First-principles data

With r²SCAN, we obtain for Sc substituting for Ti (site 1 of 2) in Ba2SrTi3O9 [Pm] (1 in 6) a lattice constant a of 5.672 Å, a b-axis lattice constant of 3.997 Å, a c of 8.974 Å, an average distance from the dopant site to its 6 nearest neighbors of 2.099 Å and a volumetric strain based on volume per atom of 1.723 %.

With GGA-PBEsol, we obtain for Ge substituting for Si in Heusler MnCo2Si [Fm-3m] (1 in 8) a lattice constant a of 5.571 Å, an average distance from the dopant site to its 8 nearest neighbors of 2.441 Å and a volumetric strain based on volume per atom of 0.640 %.

With GGA-PBEsol, we obtain for LaRu2Cd2B [P4/mmm] a lattice constant a of 4.253 Å and a c of 5.944 Å.

With r²SCAN, we obtain for Zr substituting for Hf in Hf2Pd [I4/mmm] (25% Zr) a lattice constant a of 3.283 Å, a c of 10.79 Å, an average distance from the dopant site to its 14 nearest neighbors of 3.144 Å and a volumetric strain based on volume per atom of 1.118 %.

With PBE+D3(BJ), we obtain for InGa$_3$Se$_3$S [No. 156] a lattice constant a of 3.798 Å and a c of 16.02 Å.

With GGA-PBEsol, we obtain for sulfur on the fluorine site (S$_\text{F}$) in strontium hydride fluoride (SrHF) [No. 119] (doped at 1 in 8, biaxially strained by +0.75% in the (001) plane) a lattice constant a of 4.112 Å, a c of 5.957 Å, an average distance from the dopant site to its 4 nearest neighbors of 2.698 Å and a volumetric strain based on volume per atom of 3.976 %.

Calculations on aluminum selenide (Al$_2$Se$_3$) [No. 9] with GGA-PBEsol yield a lattice constant a of 11.67 Å, a b-axis lattice constant of 6.702 Å and a c of 7.327 Å.

With GGA-PBE, we obtain for tungsten on the molybdenum site (W$_\text{Mo}$) (site 3 of 3) in Ti$_3$Mo$_3$Al$_2$C$_4$ [No. 156] (site fraction 1/12) a lattice constant a of 3.023 Å, a c of 18.67 Å, an average distance from the dopant site to its 3 nearest neighbors of 2.109 Å and a volumetric strain based on volume per atom of -0.001 %.

With r²SCAN, we obtain for baddeleyite-type TaNO a lattice constant a of 4.980 Å, a b-axis lattice constant of 5.042 Å and a c of 5.196 Å. As measured, it has a = 4.968, b = 5.037, c = 5.185 Å (powder, on the paper's own axes).

With GGA-PBEsol, we obtain for ordered Si$_{0.5}$Ge$_{0.5}$ [No. 15] a lattice constant a of 7.840 Å, a b-axis lattice constant of 7.840 Å and a c of 6.786 Å.

Calculations on C substituting for N in AlN [Fm-3m] (1 in 16) with GGA-PBEsol yield a lattice constant a of 4.063 Å, an average distance from the dopant site to its 6 nearest neighbors of 2.030 Å and a volumetric strain based on volume per atom of 1.061 %.

With GGA-PBEsol, we obtain for gold on the lithium site (Au$_\text{Li}$) (next to 6 Ag, 2 Li and 4 Sn) in Li$_3$Ag$_3$Sn$_2$ [No. 47] (site fraction 1/12) a lattice constant a of 4.134 Å, a b-axis lattice constant of 4.197 Å, a c of 8.065 Å, an average distance from the dopant site to its 12 nearest neighbors of 2.919 Å and a volumetric strain based on volume per atom of 0.153 %.

Calculations on Zn substituting for Al (next to 8 Al and 4 Ti) in TiGaAl [I-4m2] (1 in 8) with GGA-PBE yield a lattice constant a of 3.943 Å, a c of 24.38 Å, an average distance from the dopant site to its 12 nearest neighbors of 2.802 Å and a volumetric strain based on volume per atom of -0.310 %.

Calculations on tantalum on the tungsten site (Ta$_\text{W}$) in WGeSi [No. 107] (11.1% Ta doping) with GGA-PBEsol yield a lattice constant a of 3.259 Å, a c of 8.029 Å, an average distance from the dopant site to its 10 nearest neighbors of 2.673 Å and a volumetric strain based on volume per atom of 0.743 %.

With r²SCAN, we obtain for gold on the magnesium site (Au$_\text{Mg}$) (next to 8 Mg) in CaMg$_3$ [No. 225] (site fraction 1/24) a lattice constant a of 7.393 Å, an average distance from the dopant site to its 8 nearest neighbors of 3.016 Å and a volumetric strain based on volume per atom of -2.418 %.

Calculations on lead on the gallium site (Pb$_\text{Ga}$) in In$_2$GaP$_2$Sb [No. 156] (site fraction 1/4) with GGA-PBEsol yield a lattice constant a of 4.254 Å, a c of 10.40 Å, an average distance from the dopant site to its 4 nearest neighbors of 2.749 Å and a volumetric strain based on volume per atom of 3.054 %.

Calculations on SbPO4 [P21/m] with GGA-PBEsol yield a lattice constant a of 4.731 Å, a b-axis lattice constant of 7.290 Å, a c of 4.732 Å, a ρ$_{calc}$ of 4.415 g cm⁻³, an avg. NN distance r$_{NN}$ of 1.652 Å and an interaxial angle β in the conventional cell of 92.78 degrees. Experimentally, SbPO4 (P21/m) has a = 5.103, b = 6.772, c = 4.744 Å (monoclinic layered, 300 K, powder XRD, on the paper's own axes) and a density of 4.45 g/cm³ (X-ray density).

Calculations on zinc on the aluminum site (Zn$_\text{Al}$) (3-fold site) in IrAl$_3$ [No. 194] (4.17% Zn doping) with GGA-PBE yield a lattice constant a of 4.300 Å, a c of 7.791 Å, an average distance from the dopant site to its 3 nearest neighbors of 2.544 Å and a volumetric strain based on volume per atom of -0.026 %.

With PBE+D3(BJ), we obtain for arsenic on the sulfur site (As$_\text{S}$) (site 3 of 3) in ordered MoS$_{1.5}$Se$_{0.5}$ [No. 31] (site fraction 1/12) a lattice constant a of 3.198 Å, a b-axis lattice constant of 12.09 Å, a c of 5.532 Å, an average distance from the dopant site to its 3 nearest neighbors of 2.534 Å and a volumetric strain based on volume per atom of -0.593 %.

With GGA-PBEsol, we obtain for AuAg3 [P-6m2] a lattice constant a of 2.854 Å and a c of 9.470 Å.

Calculations on boron on the carbon site (B$_\text{C}$) (site 2 of 2) in Hf$_4$C$_3$N [No. 166] (site fraction 1/12) with r²SCAN yield a lattice constant a of 3.267 Å, a c of 31.96 Å, an average distance from the dopant site to its 6 nearest neighbors of 2.325 Å and a volumetric strain based on volume per atom of 0.682 %.

Calculations on carbon on the nitrogen site (C$_\text{N}$) (site 2 of 4) in Si$_2$GeN$_4$ [No. 11] (site fraction 1/16) with GGA-PBEsol yield a lattice constant a of 7.769 Å, a b-axis lattice constant of 2.984 Å, a c of 7.767 Å, an average distance from the dopant site to its 3 nearest neighbors of 1.840 Å and a volumetric strain based on volume per atom of 1.254 %.

Calculations on cadmium sulfide (CdS) [No. 160] with GGA-PBE yield a lattice constant a of 4.200 Å and a c of 71.88 Å.

Calculations on SrLaAlO4 [I4mm] with GGA-PBEsol yield a lattice constant a of 3.756 Å and a c of 12.42 Å.

With GGA-PBEsol, we obtain for AuMnSn [F-43m] a lattice constant a of 6.262 Å. When it is measured, a = 6.341 Å.

Calculations on BaMoS$_4$ [No. 88] with r²SCAN yield a lattice constant a of 6.486 Å, a c of 16.33 Å, a ρ$_{calc}$ of 3.497 g cm⁻³, an avg. NN distance r$_{NN}$ of 2.364 Å and a min. internuclear distance of 2.188 Å.

Calculations on manganese on the silicon site (Mn$_\text{Si}$) in Ge$_2$SiC [No. 160] (site fraction 1/7) with LDA yield a lattice constant a of 3.436 Å, a c of 18.07 Å, a mean dopant–nearest-neighbour distance of 1.888 Å and a volumetric strain based on volume per atom of -2.966 %.

Calculations on GeSb$_2$S$_2$Te$_2$ [No. 160] with rev-vdW-DF2 yield a lattice constant a of 4.092 Å, a c of 39.04 Å, a ρ$_{calc}$ of 5.590 g cm⁻³, an avg. NN distance r$_{NN}$ of 2.803 Å and an average interlayer spacing of 13.01 Å.

Calculations on ordered In$_{0.5}$Ga$_{0.5}$S [No. 160] with PBE+D3(BJ) yield a lattice constant a of 3.724 Å and a c of 23.69 Å.

Calculations on gallium on the zinc site (Ga$_\text{Zn}$) (site 5 of 5) in CdZn$_5$S$_3$Se$_3$ [No. 156] (20% Ga doping) with r²SCAN (remark: doubtful) yield a lattice constant a of 4.036 Å, a c of 19.45 Å and an average distance from the dopant site to its 4 nearest neighbors of 2.446 Å.

Calculations on Ag substituting for Pt in Ti2PtNiSi2 [Pmn21] (1 in 4) with r²SCAN yield a lattice constant a of 3.722 Å, a b-axis lattice constant of 6.251 Å, a c of 7.223 Å, an average distance from the dopant site to its 12 nearest neighbors of 2.730 Å and a volumetric strain based on volume per atom of 0.734 %.

Calculations on SrHfTa$_2$O$_8$ [No. 8] with GGA-PBEsol yield a lattice constant a of 15.08 Å, a b-axis lattice constant of 3.865 Å, a c of 5.594 Å, a ρ$_{calc}$ of 7.753 g cm⁻³, an avg. NN distance r$_{NN}$ of 1.979 Å and an interaxial angle β in the conventional cell of 96.64 degrees.